Computed values

Pb3S2Br2 in C2/m
functional: DFT (PBEsol)
transverse speed of sound in a polycrystal: 1.042 km/s
elastic Debye temperature: 109.8 K

MgTiO3 in P4mm
functional: DFT (PBEsol)
lowest optical phonon at the zone centre (negative if imaginary): 85.99 cm⁻¹
mean electronic relative permittivity: 4.233
long-wavelength refractive index (mean over directions): 2.058
birefringence (extraordinary less ordinary index): -0.066
lab value: MgTiO3 (geikielite (hexagonal), R-3): refractive index = 2.19 (mean index)

AuCuZn2 in Pmmn, -2.4% (001) biaxial strain, out-of-plane dimension fixed
functional: r2SCAN meta-GGA
mean distance to the nearest neighbour: 2.617 Å
shortest distance from Zn to its first shell of neighbours: 2.610 Å
longest distance from Zn to its first shell of neighbours: 2.740 Å

Mg2Ni3Si in R-3m, -3% uniaxial strain along [0001], other dimensions held
functional: r2SCAN meta-GGA
mean distance to the nearest neighbour: 2.393 Å
shortest distance from Ni to its first shell of neighbours: 2.276 Å
longest distance from Ni to its first shell of neighbours: 2.813 Å

Cs2CdGeO4 in I-4
functional: MACE-MPA-0 (machine-learned potential)
lowest optical phonon at the zone centre (negative if imaginary): 43.02 cm⁻¹

MoTiGaC in P-3m1, cell parameters taken from MoCrGaC
functional: r²SCAN+rVV10
density of states within about 0.2 eV of the Fermi level: 0.286 states/eV per atom

monoclinic KO3Cl in P21/m
functional: DFT (PBEsol)
volume: 17 Å³/atom
lab value: volume = 17.05 Å³/atom (diffraction)

Al2B6N5P3 in P3m1, [1-100] axis strained uniaxially by -1%
functional: r2SCAN meta-GGA
volume: 9 Å³/atom

FeSeO in P21/c, at 20 GPa
functional: r2SCAN meta-GGA
volume: 11 Å³/atom

ScFeC2 in Amm2
functional: SevenNet-0 (machine-learned potential)
remark: without LO-TO splitting
top optical phonon: 1189 cm-1

HgGeBi2 in I-42d
functional: r2SCAN meta-GGA
volume: 35 Å³/atom

zinc silicon nitride in R-3m
functional: HSE06 hybrid DFT
computed band gap: 0.0 eV

C10H10Cl4N2Pt in C2/m, at 2 GPa
functional: HSE06+D3(BJ)
computed smallest direct gap: 2.136 eV

V3Hf4Ga in Pmmm
functional: DFT (PBEsol)
remark: doubtful
orbital moment of the most magnetic element: -0.112 μB

1T-VS2 in P-3m1, -1.5% biaxial strain in the (10-10) plane
functional: DFT-LDA
density of states within about 0.2 eV of the Fermi level: 0.714 states/eV per atom
mean Fermi velocity: 3.247 10⁵ m/s

Co3Ni3Sn2 in Pm
functional: DFT (PBEsol)
density of states within about 0.2 eV of the Fermi level: 1.302 states/eV per atom
spin polarisation near the Fermi level: -59.92 %
largest spin moment on one atom: 1.198 μB

PtCo4Ni3 in P3m1
functional: vdW-DF
remark: doubtful: it includes the strain energy of another functional's geometry
energy of formation: 0.1 eV/atom

L12 ErPt3
functional: r2SCAN meta-GGA
net moment: 0.8 μB/atom

Zr2Ti2C3 in C2/m
functional: r2SCAN meta-GGA
shortest distance from Zr to its first shell of neighbours: 2.293 Å
longest distance from Zr to its first shell of neighbours: 2.382 Å

MgYIr4 in F-43m
functional: MACE-MPA-0 (machine-learned potential)
bulk modulus: 197 GPa

MgCd2Hg2Te5 in C2/m
functional: PET-OMAD-S (machine-learned potential)
energy of formation: -0.3 eV/atom

2H-WTe2 in P63/mmc
functional: TM
onset of strong absorption (10 per μm): 1.414 eV
reflectance at 589 nm: 45.06 %
refractive index at 589 nm: 4.638
extinction coefficient at 589 nm: 1.408
refractive index at 193 nm: 1.602
extinction coefficient at 193 nm: 1.914

Sc2CoSn in P4/mmm
functional: DFT-LDA
bulk modulus: 99 GPa

PdNiCuSb in Pmmm
functional: HSE06 hybrid DFT
lowest optical phonon at the zone centre (negative if imaginary): 78.60 cm⁻¹